Computed values

Task: estimate the PET-OMat-S (machine-learned potential) result for Cu2NF in P-4m2, tetragonal ((001) plane strained biaxially by -1.5%).
Answer: atomic volume 11.7 Å³/atom

Q: What does r²SCAN give for Ge (germanium)?
A: The Poisson's ratio (Hill) is 0.200, the Vickers hardness predicted by an empirical model is 8.302 GPa, the longitudinal wave velocity of the polycrystalline aggregate is 5.278 km s⁻¹, the polycrystalline transverse sound velocity is 3.231 km s⁻¹ and the Debye characteristic temperature from elastic data is 374.0 K.
As measured, Ge (Fd-3m) has a Poisson's ratio of 0.28, a Vickers hardness of 780 kgf/mm², or 7.65 GPa (diamond), a longitudinal speed of sound of 5.41 km/s, a transverse speed of sound of 3.1 km/s (293 K) and a Debye temperature of 360 K (diamond type).

Q: What does optB88-vdW give for CdB2HfO6 in R-3, rhombohedral?
A: The calculated energy gap is 4.07 eV.

Q: What does PBE give for IrO2 (iridium dioxide) in P4_2/mnm, tetragonal?
A: The atomic volume is 10.9 Å³/atom.
As measured, it has a volume of 10.68 Å³/atom (diffraction).

Task: estimate the GFN1-xTB (tight binding) result for Si5GeN8 in Pm (+1.5% uniaxial strain along [100]).
Answer: strain energy 1.635 meV/atom and uniaxial stress (tension positive) 3.052 GPa

Q: What does PBE give for Mg4SnSiO8 in F-43m, cubic ((001) plane strained biaxially by +3%)?
A: The atomic volume is 11.1 Å³/atom.

Q: What does PBE give for RuFe3Si4 (ruthenium iron silicide) in R3, rhombohedral ((0001) plane strained biaxially by +1%)?
A: The atomic volume is 11.8 Å³/atom.

Task: estimate the r²SCAN result for TiNb3CN3 in P4/mmm (+1% biaxial strain in the (001) plane).
Answer: average of the two in-plane principal stresses (tension taken as positive) 5.679 GPa